[MEAM (force field)] FeCoNi [No. 44]: lowest optical phonon at the zone centre (negative if imaginary) = 183.3 cm⁻¹
[PBE] Na2LiGa3S3Se3 [P31m], (10-10) surface, 11.1 Å film (remark: doubtful: the cells may differ in a second way, such as a distortion that only some of them made, so their differences needn't come from the stated change): calculated smallest direct gap = 2.197 eV
[LDA] ordered Sn₀.₅Si₀.₅C [No. 115]: highest zone-centre vibration of the computed cell = 736.8 cm⁻¹
[PBEsol] B1 CdSe(0 0 1), 14.3 Å slab (remark: doubtful: it includes the strain energy of another functional's geometry): surface energy = 0.35 J/m²
[PBE+D3(BJ)] W₂MoS₅Se [No. 8] (remark: doubtful): mean electron mass = 0.62 electron masses
[PBEsol] CdZnAl₄O₈ [No. 216]: volume = 10.0 Å³ per atom
[PBE] ordered Si₀.₅Ge₀.₅ [No. 166]: calculated widest gap near the Fermi level = 0.353 eV, calculated gap between filled and empty levels = 0.353 eV [experimental value: Si0.5Ge0.5 (alloy, amorphous): optical gap 1.45 eV (film, hydrogenated a-Si,Ge:H, about 50 at.% Ge, glow discharge, Tauc plot)]
[r2SCAN+D3(BJ)] BeCl2 [P-3m1], sheet, 3 layers (remark: doubtful): mean spacing of the layers = 5.730 Å
[r²SCAN] alpha-SnSe [No. 62], ultrathin sheet, layer number N = 1: electron affinity = 3.31 eV [experimental value: SnSe (orthorhombic (GeS-type, Pnma)): electron affinity 4.03 eV ((100) face, photoemission plus optical absorption)]
[PET-OMat-S+D3(BJ) (machine-learned potential)] 1T-HfSe₂ [No. 164]: volume = 24.3 Å³ per atom
[WC] Al₂InF₉ [No. 164]: shear modulus (Hill average) = 51.01 GPa, Young's modulus (Hill average) = 131.3 GPa, highest zone-centre vibration of the computed cell = 722.8 cm⁻¹, Poisson's ratio (Hill average) = 0.287, longitudinal speed of sound in a polycrystal = 7.089 km/s, transverse speed of sound in a polycrystal = 3.877 km/s
[vdW-DF2] epsilon-InSe [No. 187], ultrathin sheet, number of layers: 2: hole mass (harmonic mean over directions) = 2.197 m_e